Q: What does r²SCAN+D3(BJ) give for I2Br in C2 (+2% uniaxial deformation along [010]) (remark: without LO-TO splitting)?
A: The ω_max(Γ) is 167 cm-1.

Q: What does DFT (PBEsol) give for Sr2SeH2 in I4/mmm (sheared by +4.5% between the [110] and [001] axes) (remark: without LO-TO splitting)?
A: The ω_max(Γ) is 931 cm-1.

Q: What does HSE06 hybrid DFT give for ZnMg2S3 in Cc (remark: without LO-TO splitting)?
A: The ω_max(Γ) is 353 cm-1.

Task: estimate the SG4 result for TiCu2As2 in P-3m1 (lattice fixed to that of Cu2HfAs2) (remark: without LO-TO splitting).
Answer: ω_max(Γ) 214 cm-1

Q: What does SevenNet-0 (machine-learned potential) give for BiGaMg2O6 in R3 (remark: without LO-TO splitting)?
A: The ω_max(Γ) is 581 cm-1.

Task: estimate the PET-OMat-S (machine-learned potential) result for Ga2IrSc in Cmcm (uniaxial [010] strain of +3%, laterally clamped) (remark: without LO-TO splitting).
Answer: ω_max(Γ) 216 cm-1

Q: What does r2SCAN meta-GGA give for strontium orthostannate in Cmce (ε_biax = -2% in the (100) plane) (remark: without LO-TO splitting)?
A: The ω_max(Γ) is 784 cm-1.

Task: estimate the DFT-LDA result for Ti2ZrN in Cmmm (remark: without LO-TO splitting).
Answer: ω_max(Γ) 667 cm-1

Q: What does PET-OMat-S (machine-learned potential) give for Cs2BaZn2Se3S in Cm (remark: without LO-TO splitting)?
A: The ω_max(Γ) is 254 cm-1.

Task: estimate the HSE06 hybrid DFT result for AlZnSm2 in P4/mmm (lattice fixed to that of Sm2ZnIn) (remark: doubtful: a control may not isolate what it is meant to, or may not be quite as described; without LO-TO splitting).
Answer: ω_max(Γ) 168 cm-1

Q: What does HSE06 hybrid DFT give for YLaMg4 in F-43m (ε_biax = -3% in the (110) plane) (remark: without LO-TO splitting)?
A: The ω_max(Γ) is 332 cm-1.

Task: estimate the HSE06 hybrid DFT result for CuAl2-type diiron boride (at 8 GPa) (remark: without LO-TO splitting).
Answer: ω_max(Γ) 592 cm-1

Q: What does EAM (force field) give for Ni2PtFe3 in P3m1 (remark: without LO-TO splitting)?
A: The ω_max(Γ) is 290 cm-1.

Q: What does DFT (PBEsol) give for ordered Hg0.5Cd0.5C2N2S2 in I-4 (remark: without LO-TO splitting)?
A: The ω_max(Γ) is 2163 cm-1.
In the lab, it shows a highest zone-centre phonon of 2120 cm⁻¹ (FTIR absorption).

Task: estimate the vdW-DF2 result for YHfPtPd in F-43m (remark: without LO-TO splitting).
Answer: ω_max(Γ) 158 cm-1

Q: What does MACE-MPA-0 (machine-learned potential) give for NaRbS in P-6m2 (remark: without LO-TO splitting)?
A: The ω_max(Γ) is 261 cm-1.

Q: What does MACE-MPA-0 (machine-learned potential) give for In2AlMg in I-4m2 (ε_biax = -3% in the (001) plane) (remark: without LO-TO splitting)?
A: The ω_max(Γ) is 198 cm-1.

Q: What does MACE-MPA-0 (machine-learned potential) give for CoNi5 in P4/mmm (+1.6% uniaxial strain along [110], other dimensions held) (remark: without LO-TO splitting)?
A: The ω_max(Γ) is 255 cm-1.

Q: What does SevenNet-0 (machine-learned potential) give for MoCdN2 in P63/mmc (remark: without LO-TO splitting)?
A: The ω_max(Γ) is 648 cm-1.

Q: What does PET-OMat-S (machine-learned potential) give for Ga2CuPt in I-4m2 (remark: without LO-TO splitting)?
A: The ω_max(Γ) is 193 cm-1.

Task: estimate the HISS result for BiCd2SbO6 in R-3 (remark: without LO-TO splitting).
Answer: ω_max(Γ) 731 cm-1

Task: estimate the r2SCAN meta-GGA result for PtSrO3 in Imma (ε_biax = -2% in the (100) plane) (remark: without LO-TO splitting).
Answer: ω_max(Γ) 700 cm-1

Task: estimate the DFT-LDA result for wurtzite gallium arsenide in P63mc (ε_biax = -1.5% in the (11-20) plane) (remark: without LO-TO splitting).
Answer: ω_max(Γ) 277 cm-1
Measurements on GaAs (P63mc) find a highest zone-centre phonon of 267 cm⁻¹ (nanostructure, Raman scattering at room temperature).

Task: estimate the HSE06 hybrid DFT result for CuAgSi in P-6m2 (remark: without LO-TO splitting).
Answer: ω_max(Γ) 251 cm-1

Q: What does r²SCAN+D3(BJ) give for CdCa2IBr5 in Cm (+2.4% uniaxial deformation along [010]) (remark: without LO-TO splitting)?
A: The ω_max(Γ) is 233 cm-1.

Q: What does DFT (PBEsol) give for Pt9FeMn2 in P-3m1 (remark: without LO-TO splitting)?
A: The ω_max(Γ) is 215 cm-1.

Q: What does HSE06 hybrid DFT give for Nb2TaN in C2/m (remark: without LO-TO splitting)?
A: The ω_max(Γ) is 712 cm-1.

Q: What does r2SCAN meta-GGA give for Au9VNb2 in P-3m1 (remark: without LO-TO splitting)?
A: The ω_max(Γ) is 174 cm-1.

Task: estimate the PET-OMAD-S (machine-learned potential) result for Y2NBi in P4/nmm ((110) plane strained biaxially by +2%, remaining dimensions unchanged) (remark: without LO-TO splitting).
Answer: ω_max(Γ) 491 cm-1

Task: estimate the DFT (PBEsol) result for CsB3S5 in P1 (remark: without LO-TO splitting).
Answer: ω_max(Γ) 955 cm-1

Q: What does r2SCAN meta-GGA give for GaIn2N2As in P3m1 (remark: without LO-TO splitting)?
A: The ω_max(Γ) is 622 cm-1.

Task: estimate the PET-OMAD-S (machine-learned potential) result for Al7Rh in P4/mmm (remark: without LO-TO splitting).
Answer: ω_max(Γ) 343 cm-1